First-principles data

vanadium(III) oxychloride (VOCl) (space group Pmmn) was studied in r2SCAN+rVV10, where its maximum local magnetic moment equals 1.48 μ_B, its magnetic polarization J equals 0.00 T and its energy change from FM to the most stable non-FM ordering equals -19 meV per magnetic atom. Measurements on it find an ordered moment of 1.3 μB (for V, roughly, at 2 K, by neutron diffraction, on a powder).
Within DFT (r2SCAN), Ag<sub>6</sub>TcF<sub>12</sub> (space group R-3) is found to have a maximum local magnetic moment of 1.67 μ_B, a magnetic polarization J of 0.04 T, a magnitude of the spin polarization at the Fermi level of 100 % and an energy change from FM to the most stable non-FM ordering of 53 meV per magnetic atom.
Within DFT (r2SCAN), Gd<sub>4</sub>O<sub>4</sub>(BO<sub>3</sub>)Cl (space group P2<sub>1</sub>/c) is found to have a maximum local magnetic moment of 6.86 μ_B, a magnetic polarization J of 0.00 T and an energy change from FM to the most stable non-FM ordering of -4 meV per magnetic atom.
Within DFT (r2SCAN), LiFeP (space group P4/nmm) is found to have a maximum local magnetic moment of 2.37 μ_B, a magnetic polarization J of 0.00 T, a magnitude of the spin polarization at the Fermi level of 0.00 % and an energy change from FM to the most stable non-FM ordering of -168 meV per magnetic atom.
BaGdO<sub>3</sub> (space group R-3c) was studied in r2SCAN+rVV10, where its maximum local magnetic moment equals 6.62 μ_B, its magnetic polarization J equals 0.85 T, its magnitude of the spin polarization at the Fermi level equals 100 % and its energy change from FM to the most stable non-FM ordering equals 65 meV per magnetic atom.
Within r2SCAN+rVV10, RuGa<sub>15</sub>Si<sub>8</sub>Te<sub>8</sub> (space group C2) (remark: the magnetic order is undecided) is found to have a maximum local magnetic moment of 0.48 μ_B, a magnetic polarization J of 0.01 T, a magnitude of the spin polarization at the Fermi level of 90 % and an energy change from FM to the most stable non-FM ordering of 3 meV per magnetic atom.
fcc titanium was studied in DFT (r2SCAN) (remark: the magnetic order is undecided), where its maximum local magnetic moment equals 0.37 μ_B, its magnetic polarization J equals 0.00 T, its magnitude of the spin polarization at the Fermi level equals 0.00 % and its energy change from FM to the most stable non-FM ordering equals -1 meV per magnetic atom.
Within DFT (r2SCAN), NaGdCu<sub>2</sub>P<sub>2</sub> (space group P-3m1) (remark: the magnetic order is undecided) is found to have a maximum local magnetic moment of 7.02 μ_B, a magnetic polarization J of 0.76 T, a magnitude of the spin polarization at the Fermi level of 32 % and an energy change from FM to the most stable non-FM ordering of 0.0 meV per magnetic atom.
Within DFT (r2SCAN), Zr<sub>6</sub>FeSn<sub>2</sub> (space group P-62m) is found to have a maximum local magnetic moment of 1.81 μ_B, a magnetic polarization J of 0.00 T, a magnitude of the spin polarization at the Fermi level of 0.00 % and an energy change from FM to the most stable non-FM ordering of -5 meV per magnetic atom.
Ce<sub>4</sub>Sn<sub>3</sub>O<sub>4</sub> (space group Amm2) was studied in DFT (r2SCAN), where its maximum local magnetic moment equals 0.86 μ_B, its magnetic polarization J equals 0.00 T, its magnitude of the spin polarization at the Fermi level equals 0.00 % and its energy change from FM to the most stable non-FM ordering equals -5 meV per magnetic atom.
Within r2SCAN+rVV10, MnCr<sub>2</sub>Te<sub>4</sub> (space group C2/m) is found to have a maximum local magnetic moment of 4.31 μ_B, a magnetic polarization J of 0.72 T, a magnitude of the spin polarization at the Fermi level of 99 % and an energy change from FM to the most stable non-FM ordering of 6 meV per magnetic atom.
Within r2SCAN+rVV10, Pb<sub>2</sub>Mn<sub>3</sub>O<sub>8</sub> (space group R-3m) is found to have a maximum local magnetic moment of 2.51 μ_B, a magnetic polarization J of 0.00 T and an energy change from FM to the most stable non-FM ordering of -1 meV per magnetic atom.